Simulation summary

According to r²SCAN+rVV10, C₁₃H₁₀CrO₅S [#2] has a computed lowest direct bandgap of 1.84 eV.
According to r²SCAN, Fr₃OsF₇ [#127] has a computed lowest direct bandgap of 0.71 eV and a computed band gap with SOC of 0.68 eV.
According to HSE06, C₃H₄LiN₇O [#2] has a computed lowest direct bandgap of 5.75 eV and a computed band gap with SOC of 4.96 eV.
At the HSE06 level, Na₂UCl₆ [#136] shows a computed lowest direct bandgap of 3.20 eV.
According to HSE06, MnGaAlSe₄ [#82] has a computed lowest direct bandgap of 3.01 eV.
According to HSE06, C6H8CaN2O8S2 [P-1] has a computed lowest direct bandgap of 3.56 eV and a computed band gap with SOC of 3.54 eV.
At the HSE06 level, RbAg2SbSe4 [I-42m] shows a computed lowest direct bandgap of 1.33 eV, a computed band gap with SOC of 0.73 eV and a computed spin-orbit-corrected direct band-gap energy of 1.34 eV.
At the HSE06 level, ZrVBr₆ [#162] shows a computed lowest direct bandgap of 2.48 eV.
According to HSE06, CaLa₂Cu₂O₇ [#139] has a computed lowest direct bandgap of 2.14 eV.
At the HSE06 level, PdPBr₃ [#12] shows a computed lowest direct bandgap of 2.40 eV and a computed band gap with SOC of 2.15 eV.
According to GW (G0W0@r²SCAN), Y3BiO7 [Cmcm] has a computed lowest direct bandgap of 3.55 eV, a VBM quasiparticle weight Z of 0.75, a QP renormalization factor Z_CBM of 0.80, a computed band gap with SOC of 3.38 eV and a computed spin-orbit-corrected direct band-gap energy of 3.59 eV.
At the HSE06 level, In₂Cr₃O₈ [#12] shows a computed lowest direct bandgap of 0.87 eV.
When Ru2Ge3 (Pbcn) is measured, the band gap is 0.52 eV (orthorhombic, resistivity vs temperature). According to HSE06, orthorhombic Ru₂Ge₃ has a computed lowest direct bandgap of 0.87 eV and a computed band gap with SOC of 0.87 eV.
At the HSE06 level, RbLuFeO₃ [#63] shows a computed lowest direct bandgap of 2.43 eV.
At the HSE06 level, NaCr₃S₅ [#12] shows a computed lowest direct bandgap of 2.32 eV.
According to HSE06, TlHgRhF₆ [#149] has a computed lowest direct bandgap of 3.81 eV, a computed band gap with SOC of 3.32 eV and a computed spin-orbit-corrected direct band-gap energy of 3.66 eV.
At the HSE06 level, Ho₂(CO₃)(OH)₄ [#14] (remark: 4f levels left out) shows a computed lowest direct bandgap of 7.02 eV.
At the HSE06 level, Na5LiNi2(CO3)2(PO4)2 [Pm] shows a computed lowest direct bandgap of 5.37 eV.
According to HSE06, C₁₃H₁₅Cl₂NO [#4] has a computed lowest direct bandgap of 5.28 eV and a computed band gap with SOC of 5.15 eV.
At the HSE06 level, Ba5SnS6 [C2/m] shows a computed lowest direct bandgap of 2.79 eV, a computed band gap with SOC of 2.56 eV and a computed spin-orbit-corrected direct band-gap energy of 2.79 eV.
In the lab, MgCr2O4 (Fd-3m) shows an optical gap of 1.95 eV (nanostructure, diffuse reflectance). According to HSE06, CaTi2O4-type magnesium chromite has a computed lowest direct bandgap of 4.52 eV.
At the HSE06 level, CaAgP [#216] shows a computed lowest direct bandgap of 1.36 eV and a computed band gap with SOC of 1.31 eV.
At the HSE06 level, Cd6RhO8 [Fm-3m] shows a computed lowest direct bandgap of 1.18 eV.
According to HSE06, K₂AcPuTe₄ [#10] has a computed lowest direct bandgap of 2.24 eV.